First-principles data

cadmium gallate (CdGa2O4) (R3m)
functional: MACE-MPA-0 (machine-learned potential)
remark: doubtful: the cell is unstable against strain in DFT
Hill-averaged shear modulus GH: 37.18 GPa
isotropic Young's modulus in the Voigt–Reuss–Hill (VRH) scheme: 100.9 GPa
elastic tensor component C11: 203.7 GPa
elastic tensor component C12: 102.6 GPa
elastic tensor component C13: 64.96 GPa
elastic tensor component C33: 191.3 GPa

indium gallium sulfide InGaS2 (P-6m2), under uniaxial strain of -0.75% in the [1-100] direction
functional: HSE06@PBE
calculated band-gap energy: 1.87 eV

manganese cobalt boride MnCoB8 (P2/m)
functional: PBE
volume: 7.2 Å³ per atom

Gd-Ni compound GdNi5 (P6/mmm)
functional: MACE-MPA-0 (machine-learned potential)
volume: 13.8 Å³ per atom
observed: volume 13.79 Å³/atom (diffraction)

MoSbF (P-6m2)
functional: rev-vdW-DF2
net magnetization: 0.33 μ_B/atom

molybdenum niobium nitride MoNbN2 (I41/amd)
functional: PBEsol
electronic DOS in a window of about ±0.2 eV centered on the Fermi energy: 0.590 states/eV per atom
energy per atom referenced to the P-6m2 structure: 86.96 meV atom⁻¹

Hg7S4Se3 (R3m)
functional: PBEsol
formation energy: -0.18 eV/atom

antimony trisulfide (Sb2S3), isolated sheet, -2% equibiaxial in-plane strain
functional: PBE
remark: doubtful
thickness d from the bottommost to the topmost atom: 6.978 angstrom

aluminum chloride (AlCl3) (C2/m)
functional: PBE+D3(BJ)
volume: 22.4 Å³ per atom
observed: volume 22.09 Å³/atom (diffraction)

molybdenum cobalt nickel silicide Mo2Co2NiSi4 (P3m1)
functional: LAK
electronic DOS in a window of about ±0.2 eV centered on the Fermi energy: 0.494 states/eV per atom

hafnium diselenide (HfSe2), isolated sheet
functional: PBE0@PBE
valence band maximum below the vacuum level: 6.21 eV

Al3P2As (P3m1)
functional: SevenNet-l3i5 (machine-learned potential)
elastic tensor component C44: 32.71 GPa

Cd3S2Se (P-3m1)
functional: MS2
remark: doubtful: the gap is so narrow that the bands may be crossed or inverted
calculated band-gap energy: 0.13 eV

Cd5S3Se2 (R3m)
functional: PBEsol
mass density: 5.186 g/cm^3
average distance from each atom to its closest neighbor: 2.547 angstrom
a-axis length: 4.196 angstrom
c-axis length: 51.42 angstrom
average Cd-site bond length (4 nearest neighbors): 2.571 angstrom

cadmium cobalt molybdenum oxide Cd4Co6MoO16 (Fmm2)
functional: PBE+U
formation energy: -1.37 eV/atom

Fe-Zn compound Fe3Zn4 (C2/m)
functional: PBEsol
average Fe-site bond length (first coordination sphere): 2.570 angstrom

indium gallium gold antimonide In2GaAuSb4 (R3m)
functional: PET-OMat-S (machine-learned potential)
formation energy: -0.04 eV/atom

hafnium tungsten oxide HfWO4 (Pc)
functional: r2SCAN
remark: doubtful: the average over energy may be far from the value at the Fermi level itself, and can even change the other way
electronic DOS in a window of about ±0.4 eV centered on the Fermi energy: 0.331 states/eV per atom

B2 TaRu (Pm-3m)
functional: AM05
electronic DOS in a window of about ±0.2 eV centered on the Fermi energy: 1.522 states/eV per atom
average Fermi velocity: 3.506 10⁵ m/s

indium aluminum nitride InAlN2 (R3m)
functional: PBEsol
volume: 12.9 Å³ per atom

Cd3Zn3TeS2Se3 (P31m)
functional: LDA
calculated lowest direct band-gap energy E_dir: 1.012 eV

Ba2MnB6O12 (R-3)
functional: PBE+U
net magnetization: 0.24 μ_B/atom

Hf6C5N (P-3m1)
functional: vdW-DF-cx
remark: doubtful: it includes the strain energy of another functional's geometry
formation energy: -1.30 eV/atom

AlBSb2 (P-3m1)
functional: PBE+D3(BJ)
volume: 21.9 Å³ per atom

vanadium tungsten silicide VWSi4 (C2/m), under uniaxial strain of +3% in the [010] direction
functional: LAK
electronic DOS in a window of about ±0.2 eV centered on the Fermi energy: 0.296 states/eV per atom
total energy per atom referenced to zero strain: 9.007 meV atom⁻¹
uniaxial stress (tension positive): 7.360 GPa

NiGa2S4 (C2/m), +1.5% uniaxial strain along [010], other dimensions held
functional: TPSS
largest on-site spin moment: 1.236 Bohr magnetons

gadolinium gallium aluminum oxide GdGa2AlO6 (R3)
functional: PBEsol
largest on-site spin moment: 6.776 Bohr magnetons

TiSn3S8 (R-3m)
functional: r2SCAN
volume: 22.9 Å³ per atom

Zn3SiO5 (P4/nmm), (001) plane strained biaxially by +1%
functional: PBE
strain perpendicular to the (001) plane: -1.034 %

lead tin sulfide PbSnS2 (P4/mmm)
functional: PBE
compression modulus: 54 GPa

VZr2NbSi4 (Pmmm)
functional: PBE
lowest zone-center optical phonon frequency (negative if imaginary): -74.63 cm⁻¹

BaCaF2Cl2 (P4mm)
functional: SevenNet-0 (machine-learned potential)
remark: without LO-TO splitting
highest Γ-point phonon frequency: 290 cm⁻¹